Calculated properties

Y<sub>3</sub>Pt<sub>2</sub>Ni(100) surface [P2<sub>1</sub>/m, monoclinic], film thickness 10.9 Å | GGA-PBEsol | electron work function 3.10 eV
Y<sub>6</sub>TaNbO<sub>14</sub> [C2, monoclinic] | GGA-PBEsol | ΔE<sub>f</sub> -3.50 eV per atom
K3Cu3As2 [R-3m], neutral K vacancy (14-fold site), 32-atom cell, from the pure elements | r²SCAN | formation enthalpy 1.83 eV
KAsF<sub>6</sub> (potassium hexafluoroarsenate) [R-3m, rhombohedral], (11-20) facet, film thickness 11.2 Å | r²SCAN | electron affinity 3.50 eV
Cd<sub>5</sub>S<sub>4</sub>Te(100) surface [I-4m2, tetragonal], film thickness 4.2 Å | HSE | average nearest-neighbor distance 2.488 Å | extent of the slab's atomic coordinates along the surface normal 4.173 Å | shortest interatomic contact 2.453 Å
Ta<sub>3</sub>NbNi<sub>16</sub>Al<sub>4</sub> [P-43m, cubic] | r²SCAN | near-Fermi-level density of states (DOS, window half-width ≈ 0.4 eV) 0.775 states/eV per atom
ZrSn2S6 [P-31m], As substituting for S, 1 in 18 | DFT-LDA | theoretical E<sub>gap</sub> (HOMO-LUMO) 0.000 eV
Sr<sub>2</sub>MgSb<sub>2</sub>(100) surface [Cmc2<sub>1</sub>, orthorhombic], film thickness 9.5 Å | HSE | electron affinity 2.87 eV
ZrMoS<sub>4</sub> [P-3m1, trigonal], neutral interstitial S (S<sub>i</sub>), 48-atom simulation cell | r2SCAN+rVV10 (remark: doubtful: the cells may differ in a second way, such as a distortion that only some of them made, so their differences needn't come from the stated change) | maximum atomic displacement in the host lattice 1.158 Å
Mg<sub>3</sub>Ru<sub>2</sub>PtSn<sub>3</sub>(10-10) surface [P-62m, hexagonal], film thickness 6.5 Å | GGA-PBEsol (remark: doubtful) | near-Fermi-level density of states (DOS, window half-width ≈ 0.2 eV) 0.651 states/eV per atom
MgPb<sub>4</sub>S<sub>5</sub> [C2/m, monoclinic], Sb on the Pb site (Sb<sub>Pb</sub>) (site 1 of 2), sublattice concentration 1/12 | PET-OMAD-S (machine-learned potential) | energy of substitution 0.92 eV
Al<sub>5</sub>P<sub>4</sub>Sb(100) surface [I-4, tetragonal], film thickness 8.8 Å | HISS+SOC | theoretical direct gap E<sub>g</sub>,dir 1.173 eV
PdNiCu<sub>4</sub>(101) surface [P4/mmm, tetragonal], film thickness 10.2 Å | WC | electron work function 4.52 eV
Zr<sub>2</sub>Sn<sub>3</sub>Se<sub>10</sub> [C2/m, monoclinic] | HSE06+D3 | mean atomic volume 26.5 Å³/atom
Mg<sub>4</sub>PtSi<sub>2</sub>(11-20) surface [R-3m, rhombohedral], film thickness 6.6 Å | optB88-vdW | electron work function 3.74 eV
TiTa<sub>2</sub>W<sub>4</sub> [C2/m, monoclinic] | PET-MAD-S 1.6 (machine-learned potential) (remark: without LO-TO splitting) | top zone-centre optical mode 231 1/cm
Mn<sub>4</sub>Ir<sub>7</sub>Ge<sub>6</sub> [Im-3m, cubic], Cu on the Ir site (Cu<sub>Ir</sub>) (6-fold site), sublattice concentration 1/14 | r²SCAN (remark: not the ground state) | energy of substitution 1.95 eV
LaSc<sub>2</sub>O<sub>4</sub> [I4<sub>1</sub>/amd, tetragonal], Mo on the Sc site (Mo<sub>Sc</sub>), sublattice concentration 1/8 | HISS | near-Fermi-level density of states (DOS, window half-width ≈ 0.4 eV) 0.002 states/eV per atom | cell spin magnetic moment 1 μB | maximum spin magnetic moment on a single atom 1.165 μB
Ba<sub>2</sub>MoO<sub>4</sub> [I4/mmm, tetragonal], neutral Mo vacancy (V<sub>Mo</sub>), supercell size: 35 atoms, reference: pure elements | BLYP (remark: doubtful: it includes the strain energy of another functional's geometry) | formation enthalpy 1.27 eV
CuFeSb [P4/nmm, tetragonal] | GGA-PBEsol | stiffness matrix element C13 76.03 GPa | stiffness matrix element C33 211.0 GPa | stiffness matrix element C44 48.72 GPa | maximum spin magnetic moment on a single atom 2.289 μB | isotropic Poisson ratio (VRH) 0.311 | polycrystalline P-wave velocity 4.601 km/s; vs measured: ordered moment 1.5 μB (for Fe, neutron powder diffraction)
Pt<sub>3</sub>Ga(101) surface [I4/mcm, tetragonal], film thickness 11.2 Å | GGA-PBEsol | near-Fermi-level density of states (DOS, window half-width ≈ 0.2 eV) 0.660 states/eV per atom
IrRh<sub>2</sub>Zn [I4/mmm, tetragonal] | optPBE-vdW | mean atomic volume 14.2 Å³/atom
VPt<sub>4</sub>Pd<sub>2</sub> [C2/m, monoclinic] | optB86b-vdW | near-Fermi-level density of states (DOS, window half-width ≈ 0.2 eV) 1.017 states/eV per atom
BaMg<sub>2</sub>Ga<sub>6</sub>(100) surface [Immm, orthorhombic], film thickness 8.6 Å | TM (remark: doubtful) | near-Fermi-level density of states (DOS, window half-width ≈ 0.2 eV) 0.355 states/eV per atom
Ba<sub>3</sub>In<sub>2</sub>Bi<sub>2</sub>Sb<sub>2</sub> [Cm, monoclinic] | GGA-PBEsol | mean atomic volume 36.2 Å³/atom
FeCuAl [P4/nmm, tetragonal] | r2SCAN+SOC | near-Fermi-level density of states (DOS, window half-width ≈ 0.2 eV) 0.392 states/eV per atom | maximum spin magnetic moment on a single atom 2.483 μB | maximum absolute local orbital moment 0.046 μB
PdAg<sub>2</sub>(001) surface [I4/mmm, tetragonal], film thickness 11.8 Å | HSE (remark: doubtful: it includes the strain energy of another functional's geometry) | γ<sub>surf</sub> 0.83 J m-2
HgTlCl, (100) slab, slab thickness of about 9 Å, indexed in the ordered cell, Cl atoms nearest the surface replaced with Br | DFT-LDA | electron affinity 4.30 eV
PdAl<sub>3</sub> [Pnma, orthorhombic], Sn on the Al site (Sn<sub>Al</sub>) (9-fold site), sublattice concentration 1/24 | WC (remark: doubtful: it includes the strain energy of another functional's geometry) | energy of substitution 0.50 eV
La<sub>2</sub>Pd<sub>4</sub>Ga<sub>3</sub>Si [C222, orthorhombic], neutral Ga vacancy (V<sub>Ga</sub>) (5-fold site), supercell size: 30 atoms, reference: pure elements | HSE (remark: doubtful: it includes the strain energy of another functional's geometry) | formation enthalpy 1.83 eV
Hf2CoGe2 [P4/mbm] | DFT-LDA (remark: doubtful: it includes the strain energy of another functional's geometry) | ΔE<sub>f</sub> -0.66 eV per atom
In2Al5Sb7 [Imm2], neutral Al vacancy (site 2 of 3), 28-atom cell, from the pure elements | HSE (remark: doubtful: it includes the strain energy of another functional's geometry) | formation enthalpy 3.34 eV